Simulation summary

r2SCAN+rVV10 gives SbB3N4 in Cm a volume of 11.7 Å³ per atom.

HSE06+D3 predicts that thiourea (CH4N2S) in Pnma (+1.2% uniaxial strain along [001]) has a volume of 10.9 Å³ per atom. When unstrained CH4N2S (Pnma) is measured, the volume is 11.27 Å³/atom (diffraction).